Computed values

r2SCAN+U gives lithium nickel phosphate in Pnma, no. 62 a largest atomic moment of 1.73 μB, a magnetisation of 0.00 T and a lead of parallel spins over the best other order of -8 meV per magnetic atom. When it is measured, the ordered moment is 2.2 μB (for Ni, give or take 0.2, at 5 K, by neutron diffraction, on a single crystal).
r²SCAN gives the (01-12) surface plane of Nb₃N₂ in R-3c, no. 167 a surface energy of 2.38 J/m2.
r²SCAN gives YRh2 in Fd-3m an energy of formation of -0.77 eV/atom. Experiment gives it a formation enthalpy of -196 kJ/mol (by direct-synthesis calorimetry).
diffusion Monte Carlo on cohesion (with LDA's fixed nodes) gives Mg2PN3 in Cmc21 a cohesive energy by diffusion Monte Carlo of 4.60 eV per atom.
r²SCAN gives BaY2ZnO5 in Pnma an energy of formation of -3.16 eV/atom.
PBEsol+DMFT at 600 K gives Fe₂Ge₃O₈ in C2/m, no. 12 a magnetic ions' share of the states at the poorer edge of that gap of 0.00 %.
HSE06 predicts that Cs₂PtAs₂ in Cmcm, no. 63 has a calculated band gap of 1.53 eV.
r2SCAN+DMFT at 600 K with a fixed double counting predicts that TiFeAs in Pnma, no. 62 (double counting: fixed, bands: r2scan, kelvin: 600) has a magnetic ions' share of the states at the poorer edge of the gap by DMFT, taken as 0 if there is no gap or a wide band sets it of 0.00 %.
r2SCAN+rVV10 predicts that SnSiTe₃ in P-31m, no. 162 has a shear modulus of 12 GPa and a Young's modulus of 32 GPa.
r²SCAN gives the (110) surface of Dy4NiTl in F-43m (no spin) a surface energy of 1.17 J/m2.
r²SCAN gives ZnIn₂SnP₄ in I-4, no. 82 a density of 4.62 g/cm³, an energy above competing phases of 3 meV/atom and a cohesive energy of 3.21 eV/atom.
r2SCAN+U gives delafossite AgFeO2 in R-3m a net moment per magnetic atom with spins free to turn of 0.00 μB.